{"formula": "rucklidgeite (PbBi2Te4)", "sg": "R-3m", "case": "sheet, 2 layers", "xc": "r2SCAN+rVV10", "ionisation energy [eV]": 5.19}
{"formula": "wurtzite InSb", "sg": "P63mc", "case": "(11-20) surface, 4.5 Å film", "xc": "DFT-LDA", "γ_surf [J m-2]": 0.43}
{"formula": "La2O2Se(11-20) slab", "sg": "P-3m1, No. 164", "case": "6.1 Å film", "xc": "HSE06@PBE", "ionisation energy [eV]": 4.55}
{"formula": "rock-salt SnSe", "xc": "PET-MAD-S 1.6 (machine-learned potential)", "isotropic shear modulus μ (Hill approximation) [GPa]": 25.96, "Young's modulus E in the Hill approximation [GPa]": 66.48, "C11 [GPa]": 118.1, "C12 [GPa]": 16.60, "C44 [GPa]": 16.00, "Hill-averaged Poisson ratio": 0.280, "lab value": "SnSe (Pnma): Poisson's ratio = 0.37 (ultrasonic pulse echo); SnSe (α, Pnma): shear modulus = 16 GPa, Young's modulus = 39 GPa"}
{"formula": "BaSrZrSnO6", "sg": "Pmmm", "xc": "rigid-ion Morse (force field)", "bulk modulus B [GPa]": 166}
{"formula": "beta-Nb2N", "sg": "P-31m, No. 162", "case": "neutral N vacancy (V_{N}) (site 2 of 2), 27-atom cell", "xc": "DFT (PBEsol)", "avg. 1NN radial relaxation around the defect (+ outward, − inward) [Å]": 0.014, "largest displacement of a host atom [Å]": 0.039}
{"formula": "SnO2(0001) slab", "sg": "P3_121, No. 152", "case": "8.3 Å film", "xc": "PBE+D3(BJ)", "ionisation energy [eV]": 7.22, "lab value": "SnO2 (rutile, P42/mnm): ionisation energy = 8.5 eV"}
{"formula": "Al", "sg": "Fm-3m", "case": "Zn substituting for Al, 1 in 27", "xc": "r2SCAN meta-GGA", "remark": "doubtful", "ΔE_sub [eV]": 0.04}